Calculated properties

ordered SrHf₀.₅Ti₀.₅O₃ in Amm2 by MACE-MPA-0 (machine-learned potential) => wavenumber of the lowest-lying optical phonon at the Brillouin zone centre (negative if imaginary) 69.45 1/cm
MgZn2HgSe4 in Pmm2, -1% biaxial strain in the (001) plane by MACE-MPA-0 (machine-learned potential) => wavenumber of the lowest-lying optical phonon at the Brillouin zone centre (negative if imaginary) 27.85 1/cm
ordered AlTe₀.₅Se₀.₅ in P6₃mc by rev-vdW-DF2 => wavenumber of the lowest-lying optical phonon at the Brillouin zone centre (negative if imaginary) 19.01 1/cm
SrSi2-type BaSi₂ by PET-OMat-S (machine-learned potential) => wavenumber of the lowest-lying optical phonon at the Brillouin zone centre (negative if imaginary) 53.26 1/cm
scandium aluminum nitride Sc₅Al₂N₇ in R-3m by PET-OMat-S (machine-learned potential) => wavenumber of the lowest-lying optical phonon at the Brillouin zone centre (negative if imaginary) 95.27 1/cm
tungsten zirconium ruthenium nitride WZrRuN₃ in P-6 by PET-OMat-S (machine-learned potential) => wavenumber of the lowest-lying optical phonon at the Brillouin zone centre (negative if imaginary) -155.7 1/cm
CoRu in Cmcm by GGA-PBEsol => wavenumber of the lowest-lying optical phonon at the Brillouin zone centre (negative if imaginary) 145.4 1/cm
ordered Hf₀.₅Zr₀.₅S₁.₅Se₀.₅ in P3m1, under uniaxial strain of -1% in the [0001] direction by MACE-MPA-0+D3(BJ) (machine-learned potential) => wavenumber of the lowest-lying optical phonon at the Brillouin zone centre (negative if imaginary) 24.29 1/cm
ordered In₀.₅Sc₀.₅N in I-42d by PET-MAD-S 1.6 (machine-learned potential) => wavenumber of the lowest-lying optical phonon at the Brillouin zone centre (negative if imaginary) 139.2 1/cm
PtSSe, ultrathin sheet, in-plane strain: +0.8%, biaxial by GFN1-xTB (tight binding) => wavenumber of the lowest-lying optical phonon at the Brillouin zone centre (negative if imaginary) 173.3 1/cm
InAl5As6 in P3m1 by GGA-PBEsol => wavenumber of the lowest-lying optical phonon at the Brillouin zone centre (negative if imaginary) 33.86 1/cm
cadmium zinc sulfide CdZn₂S₃ in Imm2, (100) biaxial strain, ε_∥ = +1%, ε_⊥ = 0 by GGA-PBE => wavenumber of the lowest-lying optical phonon at the Brillouin zone centre (negative if imaginary) 66.62 1/cm, average ε_∞ 6.085, long-wavelength index of refraction (isotropic average) 2.467
zirconium platinum silicide ZrPtSi in F-43m, in the TiPtSi lattice by GGA-PBEsol => wavenumber of the lowest-lying optical phonon at the Brillouin zone centre (negative if imaginary) 264.9 1/cm
GeC, sheet, +1.6% uniaxial strain along a shortest lattice vector by GGA-PBEsol => wavenumber of the lowest-lying optical phonon at the Brillouin zone centre (negative if imaginary) 287.4 1/cm
Rb3K3Ag2O2 in Pmmm by MACE-MPA-0 (machine-learned potential) => wavenumber of the lowest-lying optical phonon at the Brillouin zone centre (negative if imaginary) 32.09 1/cm
Al2SeS, sheet by revPBE => wavenumber of the lowest-lying optical phonon at the Brillouin zone centre (negative if imaginary) 72.32 1/cm
2H-GaP by GGA-PBE => wavenumber of the lowest-lying optical phonon at the Brillouin zone centre (negative if imaginary) 77.06 1/cm
Na2TaNbO6 in Pmm2 by GGA-PBE => wavenumber of the lowest-lying optical phonon at the Brillouin zone centre (negative if imaginary) -82.14 1/cm, average ε_∞ 5.175, long-wavelength index of refraction (isotropic average) 2.275
InGa₅P₅As in P3m1, under uniaxial strain of +1% in the [0001] direction by GGA-PBE => wavenumber of the lowest-lying optical phonon at the Brillouin zone centre (negative if imaginary) 42.12 1/cm
MgCd₂SeTe₂ in P3m1 by GGA-PBEsol => wavenumber of the lowest-lying optical phonon at the Brillouin zone centre (negative if imaginary) 27.71 1/cm
rutile TiO2 in P42/mnm, +1.8% shear strain between [110] and [001] by vdW-DF => wavenumber of the lowest-lying optical phonon at the Brillouin zone centre (negative if imaginary) -138.4 1/cm
B₂AlAsSb₂ in P3m1 by PET-OMat-S (machine-learned potential) => wavenumber of the lowest-lying optical phonon at the Brillouin zone centre (negative if imaginary) 74.86 1/cm
cubic SrTiO₃ in Pm-3m, +4.5% (001) biaxial strain by r2SCAN+D3(BJ) => wavenumber of the lowest-lying optical phonon at the Brillouin zone centre (negative if imaginary) -285.6 1/cm, average ε_∞ 5.727; vs experimental value: unstrained SrTiO3 (cubic perovskite, Pm-3m): electronic permittivity 5.1 (single crystal, ellipsometry)
LiAg7O4 in C2/m by GGA-PBEsol => wavenumber of the lowest-lying optical phonon at the Brillouin zone centre (negative if imaginary) -47.32 1/cm
tungsten tantalum silicide WTaSi₂ in P-6m2 by DFT-LDA => wavenumber of the lowest-lying optical phonon at the Brillouin zone centre (negative if imaginary) 129.8 1/cm
sodium hydride NaH in Fm-3m, -0.5% (001) biaxial strain by GGA-PBEsol => wavenumber of the lowest-lying optical phonon at the Brillouin zone centre (negative if imaginary) 507.3 1/cm, average ε_∞ 3.261, long-wavelength index of refraction (isotropic average) 1.806, birefringence n_∥ − n_⊥ relative to the optic axis 0.004; vs experimental value: unstrained NaH (B1, Fm-3m): refractive index 1.47 (at 589 nm)
In2Ga3As5 in I-4m2 by DFT-LDA => wavenumber of the lowest-lying optical phonon at the Brillouin zone centre (negative if imaginary) 44.46 1/cm
La4N2Se3 in Pnnm by GGA-PBE => wavenumber of the lowest-lying optical phonon at the Brillouin zone centre (negative if imaginary) 34.04 1/cm
ordered MgS₀.₅Se₀.₅ in Pmn2₁ by revPBE => wavenumber of the lowest-lying optical phonon at the Brillouin zone centre (negative if imaginary) 69.97 1/cm
ZrSi₂NbN₄ in Cmmm by PET-MAD-S 1.6 (machine-learned potential) => wavenumber of the lowest-lying optical phonon at the Brillouin zone centre (negative if imaginary) -453.4 1/cm
TiHf2VO8 in Pmmm by PET-OMat-S (machine-learned potential) => wavenumber of the lowest-lying optical phonon at the Brillouin zone centre (negative if imaginary) -192.3 1/cm
Sr2PbZrO6 in P4/mmm by MACE-MPA-0 (machine-learned potential) => wavenumber of the lowest-lying optical phonon at the Brillouin zone centre (negative if imaginary) -92.97 1/cm